* InBr in Cmcm, (010) surface, 18.1 Å film: r²SCAN VBM depth below vacuum 4.39 eV
* wurtzite boron nitride, (11-20) surface, film 3.8 angstroms in thickness: GGA-PBE VBM depth below vacuum 6.20 eV
* cubic Al1 H1 O2 in Pa-3, No. 205, (001) surface, film 9.5 angstroms in thickness: GGA-PBE VBM depth below vacuum 6.93 eV
* GaTe, neutral Te vacancy in a sheet, 36-atom cell: GGA-PBEsol (remark: doubtful) VBM depth below vacuum 5.23 eV
* wurtzite H4NF, (10-10) surface, film 7.5 angstroms in thickness: HSEsol VBM depth below vacuum 8.10 eV
* VOCl in Pmmn, sheet, 2 layers: LDA+U VBM depth below vacuum 6.93 eV
* PbS in P63mc, (11-20) surface, 4.1 Å film: HSE06@PBE VBM depth below vacuum 5.30 eV [lab value: PbS (Fm-3m): ionisation energy 5 eV (photoemission threshold)]
* Cd2SSe in P3m1, (11-20) surface, 6.3 Å film: HSE06@PBE VBM depth below vacuum 6.54 eV
* rhombohedral indium(II) selenide in R3m, No. 160, two-dimensional (2D) nanosheet, number of layers: 1: HSE03 VBM depth below vacuum 6.40 eV
* Ba2Mn2OSe2F2 in I4/mmm, (100) surface, 4.2 Å film: GGA-PBEsol VBM depth below vacuum 4.11 eV
* rutile SnO2 in P42/mnm, (100) surface, 9.5 Å film: GGA-PBEsol VBM depth below vacuum 8.10 eV [lab value: SnO2 (rutile, P42/mnm): ionisation energy 8.5 eV]
* InAl2Sb3 in P3m1, (11-20) surface, 4.5 Å film: LDA VBM depth below vacuum 5.11 eV